Task: estimate the GGA-PBEsol result for FeCo4Ga3 in R-3m.
Answer: lattice constant a 3.993 Å, lattice constant c 19.67 Å, density 9.187 g/cm³, mean distance to the nearest neighbour 2.425 Å, shortest distance from Fe to its first shell of neighbours 2.443 Å and longest distance from Fe to its first shell of neighbours 2.453 Å

Measurements on Cu2SiS3 (Cc) find a = 6.33, b = 11.23, c = 6.27 Å (powder, on the paper's own axes) and a density of 3.9 g/cm³ (monoclinic, low-temperature modification, experimental density).
Q: What does HSE06 hybrid DFT give for monoclinic Cu2SiS3?
A: The lattice constant a is 6.349 Å, the lattice constant b is 11.23 Å, the lattice constant c is 6.300 Å, the density is 3.904 g/cm³, the mean distance to the nearest neighbour is 2.178 Å and the β of the conventional cell is 107.8 °.

Q: What does r2SCAN meta-GGA give for ordered Ba0.5Sr0.5RhO3 in P3m1?
A: The lattice constant a is 5.671 Å, the lattice constant c is 5.030 Å, the density is 6.244 g/cm³, the mean distance to the nearest neighbour is 2.138 Å, the shortest distance from Rh to its first shell of neighbours is 1.994 Å and the longest distance from Rh to its first shell of neighbours is 2.022 Å.

Task: estimate the r2SCAN meta-GGA result for Ag2Te2S in C2/m (+3% [010] uniaxial strain).
Answer: lattice constant a 17.01 Å, lattice constant b 4.455 Å, lattice constant c 7.250 Å, density 6.080 g/cm³, mean distance to the nearest neighbour 2.571 Å and shortest distance from S to its first shell of neighbours 2.425 Å

Q: What does r2SCAN meta-GGA give for CoPt2Pd2 in I4/mmm?
A: The lattice constant a is 2.722 Å, the lattice constant c is 19.45 Å, the density is 15.25 g/cm³ and the mean distance to the nearest neighbour is 2.665 Å.

Task: estimate the GGA-PBEsol result for Li2MgZnN2 in R3m.
Answer: lattice constant a 3.474 Å, lattice constant c 16.98 Å, density 3.695 g/cm³ and mean distance to the nearest neighbour 2.084 Å

Q: What does GGA-PBEsol give for ordered PbCd2Se1.5Te1.5 in Cm (pressure: 3 GPa)?
A: The lattice constant a is 7.169 Å, the lattice constant b is 12.83 Å, the lattice constant c is 8.369 Å, the density is 6.992 g/cm³, the mean distance to the nearest neighbour is 2.716 Å and the shortest distance from Se to its first shell of neighbours is 2.594 Å.

Q: What does r2SCAN meta-GGA give for Al6AsP5 in Cm?
A: The lattice constant a is 6.742 Å, the lattice constant b is 11.68 Å, the lattice constant c is 6.742 Å, the density is 2.599 g/cm³, the mean distance to the nearest neighbour is 2.374 Å and the β of the conventional cell is 109.5 °.

Task: estimate the r2SCAN meta-GGA result for BaPb3S4 in Cmmm.
Answer: lattice constant a 8.613 Å, lattice constant b 12.17 Å, lattice constant c 4.309 Å, density 6.525 g/cm³ and mean distance to the nearest neighbour 3.016 Å

Task: estimate the HSE06 hybrid DFT result for Tl2Cu2ZrSe4 in C2/m (under biaxial strain of +0.5% in the (001) plane).
Answer: lattice constant a 14.51 Å, lattice constant b 3.960 Å, lattice constant c 7.934 Å, density 7.269 g/cm³, mean distance to the nearest neighbour 2.652 Å and shortest distance from Se to its first shell of neighbours 2.444 Å

Q: What does HSE06 hybrid DFT give for Rb2InGaAs2O in Cm (pressure: 2 GPa)?
A: The lattice constant a is 12.51 Å, the lattice constant b is 4.121 Å, the lattice constant c is 7.883 Å, the density is 4.976 g/cm³, the mean distance to the nearest neighbour is 2.428 Å and the shortest distance from Rb to its first shell of neighbours is 3.027 Å.

Q: What does r2SCAN meta-GGA give for Ag2SnSSe2 in Cmc21?
A: The lattice constant a is 12.66 Å, the lattice constant b is 7.346 Å, the lattice constant c is 6.856 Å, the density is 5.465 g/cm³ and the mean distance to the nearest neighbour is 2.519 Å.

Task: estimate the GGA-PBEsol result for Fe13Ni in Amm2 (+0.75% biaxial strain in the (100) plane) (remark: doubtful).
Answer: lattice constant a 3.867 Å, lattice constant b 2.439 Å, lattice constant c 29.97 Å, density 9.220 g/cm³, mean distance to the nearest neighbour 2.390 Å and shortest distance from Fe to its first shell of neighbours 2.378 Å

In the lab, unstrained V3Pd (Pm-3n) shows a = 4.828 Å (diffraction).
Q: What does r2SCAN meta-GGA give for A15 V3Pd in Pm-3n (+1.5% [111] uniaxial strain)?
A: The lattice constant a is 4.788 Å, the density is 7.844 g/cm³, the mean distance to the nearest neighbour is 2.462 Å, the shortest distance from V to its first shell of neighbours is 2.394 Å, the longest distance from V to its first shell of neighbours is 2.969 Å and the mean transverse strain is -0.520 %.

Q: What does r2SCAN meta-GGA give for Zn7S5Se2 in R-3m (pressure: 4 GPa)?
A: The lattice constant a is 3.582 Å, the lattice constant c is 61.62 Å, the density is 5.644 g/cm³, the mean distance to the nearest neighbour is 2.522 Å and the mean distance from the Zn site to its 6 nearest neighbours is 2.536 Å.

Measurements on DyAuPb (F-43m) find a = 6.728 Å (MgAgAs type, X-ray powder diffraction).
Q: What does GGA-PBEsol give for half-Heusler DyAuPb?
A: The lattice constant a is 6.777 Å, the density is 12.09 g/cm³ and the mean distance to the nearest neighbour is 2.935 Å.

In the lab, Bi2Te2Se (R-3m) shows a = 4.307, c = 30.051 Å (tetradymite-type, ordered Te/Se layers, 300 K, hexagonal setting, powder XRD) and a density of 8.08 g/cm³ (kawazulite, calculated from X-ray cell).
Q: What does HSE06+D3 give for kawazulite (Bi2Te2Se)?
A: The lattice constant a is 4.290 Å, the lattice constant c is 30.66 Å, the density is 7.668 g/cm³, the mean distance to the nearest neighbour is 3.040 Å, the shortest distance from Se to its first shell of neighbours is 3.088 Å and the longest distance from Se to its first shell of neighbours is 3.088 Å.

As measured, TiC (Fm-3m) at ambient pressure has a density of 4.92 g/cm³ (298 K). As measured, TiC (hexagonal martensite, P63/mmc) at ambient pressure has a = 3.06 Å (deformation-induced martensite).
Task: estimate the r2SCAN meta-GGA result for TiC in P63/mmc (at 8 GPa).
Answer: lattice constant a 3.008 Å, lattice constant c 5.321 Å, density 4.769 g/cm³, mean distance to the nearest neighbour 2.188 Å, shortest distance from C to its first shell of neighbours 2.188 Å and longest distance from C to its first shell of neighbours 2.188 Å

Q: What does GGA-PBEsol give for Co4NiPt4Cu in Cm?
A: The lattice constant a is 15.87 Å, the lattice constant b is 2.652 Å, the lattice constant c is 6.198 Å, the density is 14.96 g/cm³, the mean distance to the nearest neighbour is 2.487 Å and the β of the conventional cell is 104.4 °.

Task: estimate the HSE06+D3 result for dicyanogen (C2N2) in Pbca (pressure: 2 GPa).
Answer: lattice constant a 5.768 Å, lattice constant b 6.805 Å, lattice constant c 5.921 Å, density 1.487 g/cm³, mean distance to the nearest neighbour 1.152 Å and shortest distance from N to its first shell of neighbours 1.152 Å

Task: estimate the r2SCAN meta-GGA result for LaTiNi2Ge2 in P-3m1 (under biaxial strain of +1% in the (0001) plane).
Answer: lattice constant a 4.150 Å, lattice constant c 7.054 Å, density 7.094 g/cm³, mean distance to the nearest neighbour 2.582 Å, shortest distance from Ge to its first shell of neighbours 2.422 Å and longest distance from Ge to its first shell of neighbours 2.798 Å

Task: estimate the r2SCAN+rVV10 result for Sn2H2Cl4 in P21/c.
Answer: lattice constant a 7.531 Å, lattice constant b 6.189 Å, lattice constant c 8.812 Å, density 3.220 g/cm³, mean distance to the nearest neighbour 2.022 Å and β of the conventional cell 106.8 °

Q: What does GGA-PBEsol give for MnAu8Cu2 in C2/m (under biaxial strain of +1.5% in the (100) plane)?
A: The lattice constant a is 13.96 Å, the lattice constant b is 4.097 Å, the lattice constant c is 6.479 Å, the density is 16.70 g/cm³, the mean distance to the nearest neighbour is 2.698 Å and the shortest distance from Au to its first shell of neighbours is 2.672 Å.

As measured, Ag3Sn (Pmmn) has a = 4.78, b = 5.968, c = 5.184 Å (diffraction, on the paper's own axes) and a density of 9.93 g/cm³ (Cu3Ti type (oP8)).
Q: What does r2SCAN meta-GGA give for epsilon-Ag3Sn in Pmmn?
A: The lattice constant a is 4.819 Å, the lattice constant b is 6.045 Å, the lattice constant c is 5.170 Å, the density is 9.754 g/cm³, the mean distance to the nearest neighbour is 2.952 Å and the shortest distance from Sn to its first shell of neighbours is 2.966 Å.